[optB88-vdW] rutile titania (P42/mnm): volume = 10.6 Å³ per atom; vs experiment: volume = 10.41 Å³/atom (diffraction)
[B3LYP] NaCl-type ytterbium arsenide: magnetic moment = 0.14 μB per atom
[RPBE] Ta3N5 (Cmcm) (remark: without LO-TO splitting): highest zone-center phonon = 851 cm⁻¹; vs experiment: Ta3N5 (orthorhombic Ta3N5, Cmcm): highest zone-centre phonon = 910 cm⁻¹ (film, 300 K, Raman spectroscopy)
[PET-MAD (a learned potential that was trained on r2SCAN), at its own relaxed structure and not DFT's] zinc arsenide (P42/nmc): volume = 20.3 Å³ per atom; vs experiment: volume = 20.33 Å³/atom (diffraction)